Simulation summary

CaFe2S4 (I41/amd) / DFT-PBE (remark: doubtful: the average over energy may be far from the value at the Fermi level itself, and can even change the other way) / density of states N(E) averaged over approximately E_F ± 0.4 eV 0.659 states/eV per atom
W₃O₈ (Cmmm), +1.5% biaxial strain in the (001) plane / AM05 (remark: doubtful) / density of states N(E) averaged over approximately E_F ± 0.4 eV 0.325 states/eV per atom
LiInPCl (P2/m), at 3 GPa / DFT-PBEsol (remark: doubtful) / density of states N(E) averaged over approximately E_F ± 0.4 eV 0.195 states/eV per atom
MnNi (Amm2) / vdW-DF-C09 / density of states N(E) averaged over approximately E_F ± 0.4 eV 1.299 states/eV per atom / highest spin moment of any atom 1.876 μ_B
ZrMoSi4 (P2), +1.6% biaxial strain in the (010) plane, other dimensions held / DFT-r2SCAN / density of states N(E) averaged over approximately E_F ± 0.4 eV 0.264 states/eV per atom / elastic strain energy 8.945 meV atom⁻¹ / average in-plane stress (tensile positive) 5.840 GPa
TiFe2Co2Ni7 (P-4m2), on the lattice of MnFe2Co2Ni7 / DFT (LDA) / density of states N(E) averaged over approximately E_F ± 0.4 eV 0.933 states/eV per atom / spin polarization near the Fermi level -30.76 % / highest spin moment of any atom 2.646 μ_B
Fe (Fm-3m), spins alternating (001) planes / DFT-PBE / density of states N(E) averaged over approximately E_F ± 0.4 eV 1.297 states/eV per atom / ΔE relative to the FM-initialized calculation -65.81 meV per Fe atom
RuCoSn2 (P6/mmm) / DFT-PBEsol / density of states N(E) averaged over approximately E_F ± 0.4 eV 0.908 states/eV per atom / spin polarization near the Fermi level -16.72 % / highest spin moment of any atom 0.792 μ_B
Ba3Mn2Se8 (R-3m) / DFT-PBE / density of states N(E) averaged over approximately E_F ± 0.4 eV 0.414 states/eV per atom / spin polarization near the Fermi level 82.84 % / highest spin moment of any atom 2.264 μ_B
iron distannide (FeSn₂) (Fmmm), +2% uniaxial strain along [001] / DFT-PBE / density of states N(E) averaged over approximately E_F ± 0.4 eV 0.589 states/eV per atom / highest spin moment of any atom 1.907 μ_B / elastic strain energy 3.828 meV atom⁻¹ / uniaxial tensile stress (negative in compression) 3.058 GPa [observed: unstrained FeSn2 (I4/mcm): ordered moment 1.7 μB (for Fe, at 5 K)]
MoReTe4 (P-3m1) / PBE+D3(BJ) / density of states N(E) averaged over approximately E_F ± 0.4 eV 0.480 states/eV per atom / spin polarization near the Fermi level 19.83 % / highest spin moment of any atom 0.510 μ_B
Sn2Si4C3Ge3 (P3m1), at 2 GPa / vdW-DF-cx / density of states N(E) averaged over approximately E_F ± 0.4 eV 0.265 states/eV per atom
NbW₃Se₆Te₂ (Pm), +1.6% uniaxial strain along [010] / DFT-r2SCAN (remark: doubtful) / density of states N(E) averaged over approximately E_F ± 0.4 eV 0.250 states/eV per atom
Hf₃NbO₈ (P4̄m2), +1.6% biaxial strain in the (110) plane / DFT-r2SCAN (remark: doubtful: the average over energy may be far from the value at the Fermi level itself, and can even change the other way) / density of states N(E) averaged over approximately E_F ± 0.4 eV 0.256 states/eV per atom
BaCuF₄ (Cmc2₁), +2% uniaxial strain along [100], other dimensions held / DFT-PBE / density of states N(E) averaged over approximately E_F ± 0.4 eV 0.333 states/eV per atom
PtSTe (Cm), +3% uniaxial strain along [010] / WC / density of states N(E) averaged over approximately E_F ± 0.4 eV 0.293 states/eV per atom
HfTa₃Si₄ (Pmma) / DFT-PBE / density of states N(E) averaged over approximately E_F ± 0.4 eV 0.396 states/eV per atom
W10GeSi5 (Fmm2) / r2SCAN+rVV10 / density of states N(E) averaged over approximately E_F ± 0.4 eV 0.523 states/eV per atom
HfZr₇N₈ (C2/m), -2.25% biaxial strain in the (001) plane, other dimensions held / DFT-PBE / density of states N(E) averaged over approximately E_F ± 0.4 eV 0.294 states/eV per atom
Hf₅NbN₆ (P3̄m1), +0.5% biaxial strain in the (0001) plane / DFT (LDA) / density of states N(E) averaged over approximately E_F ± 0.4 eV 0.306 states/eV per atom / elastic strain energy 0.916 meV atom⁻¹ / average in-plane stress (tensile positive) 2.439 GPa
HfTaNbC₃ (P3̄m1), P-3m1 order with 33% unlike pairs / DFT-PBE / density of states N(E) averaged over approximately E_F ± 0.4 eV 0.300 states/eV per atom / energy relative to the ordered P3m1 structure 2.863 meV atom⁻¹
Ru₂PS₂Br (P2₁), +2.25% biaxial strain in the (001) plane / DFT (LDA) (remark: doubtful: the average over energy may be far from the value at the Fermi level itself, and can even change the other way) / density of states N(E) averaged over approximately E_F ± 0.4 eV 0.230 states/eV per atom
ZrTi₃Si₄ (Cmc2₁), +1.5% biaxial strain in the (100) plane / DFT-r2SCAN / density of states N(E) averaged over approximately E_F ± 0.4 eV 0.373 states/eV per atom / elastic strain energy 5.995 meV atom⁻¹ / average in-plane stress (tensile positive) 4.000 GPa
Ir₂NiAg₂Cu₇ (Pmm2) / DFT (LDA) / density of states N(E) averaged over approximately E_F ± 0.4 eV 0.662 states/eV per atom